Simulation summary

rock-salt LaAs (Fm-3m), -0.5% uniaxial strain along [111] | rSCAN | volume: 30 Å³/atom [experiment: unstrained LaAs (Fm-3m): volume = 29.09 Å³/atom (diffraction)]
Ga6P4SbAs (No. 6) | GGA-PBEsol | calculated band gap: 0.4 eV
YSc2Al2N5 (R3m), +1.5% biaxial strain in the (10-10) plane, other dimensions held | GGA-PBE | mean distance to the nearest neighbour: 2.207 Å | shortest distance from Sc to its first shell of neighbours: 2.253 Å | longest distance from Sc to its first shell of neighbours: 2.270 Å
GeGa2Te4 (No. 166), +0.8% biaxial strain in the (0001) plane | rev-vdW-DF2 | volume: 27 Å³/atom
ZrSi2O6 (No. 21) | PBE0 | calculated smallest direct gap: 7.698 eV
ordered W0.5Mo0.5O3 (No. 99), at 3 GPa | GGA-PBE | volume: 14 Å³/atom
Si7C (Amm2), -1.2% biaxial strain in the (001) plane | Tersoff (force field) | energy relative to the unstrained cell: 3.034 meV/atom | mean in-plane stress, positive in tension: -2.409 GPa
Zn2SeTe (P3m1) | MS2 | calculated smallest direct gap: 0.718 eV [experiment: ZnSe0.5Te0.5 (alloy, F-43m): band gap = 2.3 eV]
ordered Sn0.5Si0.5O2 (No. 3) | GGA-PBE | calculated band gap: 2.8 eV
CoAu4 (No. 2) | PET-OMat-S (machine-learned potential) | elastic Debye temperature: 140.3 K
Cs2AgCrF6 (P-3m1) | r2SCAN meta-GGA | magnetic moment: 0.3 μB/atom
ordered SnSe1.25S0.75 (No. 8), +1% uniaxial strain along [100], other dimensions held | GGA-PBE | energy relative to the unstrained cell: 0.543 meV/atom | uniaxial stress, positive in tension: 0.644 GPa